Ga₂BP₃ in Imm2, no. 44, +1.5% (001) biaxial strain | GGA-PBEsol | electron band mass: 0.33 m_e
TaReAl10 in P312 | PET-OMat-S (machine-learned potential) (remark: without LO-TO splitting) | ω_max(Γ): 382 cm-1
Hg5S3Se2 in R3m, +2% biaxial strain in the (0001) plane | GGA-PBEsol | out-of-plane strain normal to (0001): -1.774 %
platinum disulfide in P-3m1, no. 164 | GFN1-xTB (tight binding) (remark: without LO-TO splitting) | ω_max(Γ): 263 cm-1; vs measured: PtS2 (P-3m1): highest zone-centre phonon = 343 cm⁻¹ (film, Raman)
ordered Zr₀.₅Ti₀.₅I₄ in P2, no. 3 | PET-OMAD-S+D3(BJ) (machine-learned potential) (remark: without LO-TO splitting) | ω_max(Γ): 264 cm-1
rock-salt zirconium nitride | AM05 | electronic DOS in a window of about ±0.2 eV centered on the Fermi energy: 0.325 states/eV per atom | average electron speed at the Fermi level: 10.40 10⁵ m/s | Voigt–Reuss–Hill shear modulus: 163.2 GPa | Hill Young's modulus EH: 407.4 GPa | c11: 592.1 GPa | c12: 108.4 GPa; vs measured: shear modulus = 153 GPa (rock salt, average shear modulus), Young's modulus = 510 GPa (fcc), C11 = 471 GPa (rock salt), C12 = 88 GPa (295 K, neutron scattering)
Ca₂HfMnBi₄ in P-4m2, no. 115 | GGA-PBEsol | lattice constant a: 4.408 Å | unit cell dimension c: 11.07 Å | density: 8.873 g/cm3 | ⟨dNN⟩: 3.052 Å | d_min(Mn–first shell): 2.896 Å | distance from Mn to its farthest first-shell neighbor: 3.117 Å
Pt2GeSi in P4/mmm | GGA-PBEsol | electronic DOS in a window of about ±0.2 eV centered on the Fermi energy: 0.420 states/eV per atom | average electron speed at the Fermi level: 7.975 10⁵ m/s
PZT 50/50 in Pmm2, no. 25 | MACE-MPA-0 (machine-learned potential) | volume per atom: 15 Å³/atom
Au₃In₂ in P-3m1, no. 164, uniaxially strained by +1% along [11-20] | GGA-PBEsol | electronic DOS in a window of about ±0.2 eV centered on the Fermi energy: 0.287 states/eV per atom
Hf₂VCN₂ in Imm2, no. 44, -1.5% (010) biaxial strain | GGA-PBEsol (remark: not the ground state; doubtful) | volume per atom: 11 Å³/atom
GaAlO₃ in R32, no. 155, R32 atomic arrangement with 29% mixed pairs | GGA-PBE (remark: doubtful: it includes the strain energy of another functional's geometry) | heat of formation: -2.4 eV atom⁻¹
SrZrZn₄Sb₄ in P2/m, no. 10 | PET-OMat-S (machine-learned potential) (remark: without LO-TO splitting) | ω_max(Γ): 177 cm-1
alpha-iron(III) fluoride, strained +3.38% in shear between [11-20] and [1-100] | GGA-PBE | max. atomic spin moment ms: 4.027 μB; vs measured: unstrained FeF3 (rhombohedral, R-3c): ordered moment = 4.45 μB (for Fe, neutron diffraction)
MoTaSe₄ in P-6m2, no. 187 | DFT-LDA | calculated band gap: 0.0 eV
BaPd₂PSb in P4mm, no. 99, -1% (001) biaxial strain | MACE-MPA-0 (machine-learned potential) | volume per atom: 24 Å³/atom
ordered Mg₀.₄Zn₀.₆O in Cm, no. 8, -0.5% (001) biaxial strain | GGA-PBE | volume per atom: 12 Å³/atom
TaMnCoAl in F-43m | GW (G0W0 from PBE) (remark: doubtful: the step to a band edge, which was taken from another method's bands, may not hold here) | calculated band gap: 0.2 eV
Ge2SeTe, sheet, -2% uniaxial strain in its plane, at right angles to a shortest lattice vector | LDA+SOC | electron band mass: 0.18 m_e
bismuth sodium titanate in C2/m, no. 12 | HSEsol | calculated smallest valence-to-conduction band gap at the same k-point: 4.129 eV; vs measured: Bi0.5Na0.5TiO3 (rhombohedral perovskite, R3c): band gap = 3.3 eV
rock-salt lanthanum arsenide in Fm-3m, no. 225 | CHGNet 0.3.0 (machine-learned potential) | volume per atom: 29 Å³/atom; vs measured: volume = 28.72 Å³/atom (diffraction)
SbBN₂ in P-3m1, no. 164 | r2SCAN+rVV10 | lowest optical phonon frequency at Γ (imaginary shown as negative): 16.70 cm-1
ordered Sc₀.₅Al₀.₅N in C2/m, no. 12, -0.8% (010) biaxial strain | B3LYP | calculated band gap: 2.3 eV
TaTiSi₂ in R-3m, no. 166, -3% (0001) biaxial strain | PET-OMat-S (machine-learned potential) | volume per atom: 17 Å³/atom
B1 scandium nitride | GGA-PBE | volume per atom: 11 Å³/atom; vs measured: volume = 10.94 Å³/atom (diffraction)
rock-salt indium nitride in Fm-3m, no. 225 | GGA-PBE | volume per atom: 13 Å³/atom; vs measured: InN (P63mc): volume = 15.39 Å³/atom (diffraction)
MnFePtNi5 in Immm | GGA-PBE | electronic DOS in a window of about ±0.4 eV centered on the Fermi energy: 0.821 states/eV per atom | spin polarization P close to the Fermi level: -27.32 % | max. atomic spin moment ms: 3.436 μB | energy per atom referenced to the Amm2 atomic arrangement: 0.266 meV/atom
Cr3Si-type Ta₃Si | GGA-PBEsol (remark: doubtful) | transverse elastic wave velocity in the polycrystal: 2.431 km/s | elastic-constant Debye temperature TD: 319.7 K
Y₆ScGaN₈ in C2/m, no. 12, uniaxially strained by +0.5% along [001] | PET-OMat-S+D3(BJ) (machine-learned potential) | volume per atom: 13 Å³/atom
Sr₂HfTiO₆ in P4/mmm, no. 123, -2.4% (001) biaxial strain | GGA-PBEsol | out-of-plane strain normal to (001): 1.275 %
AuInSn in F-43m, no. 216 | WC | electronic DOS in a window of about ±0.2 eV centered on the Fermi energy: 0.339 states/eV per atom | average electron speed at the Fermi level: 10.84 10⁵ m/s
NbMoN₂ in P-3m1, no. 164, ε_biax = +2.4% in the (10-10) plane, all other strains zero | PET-MAD-S 1.6 (machine-learned potential) | E_strain: 27.15 meV/atom | average in-plane stress (tensile positive): 16.93 GPa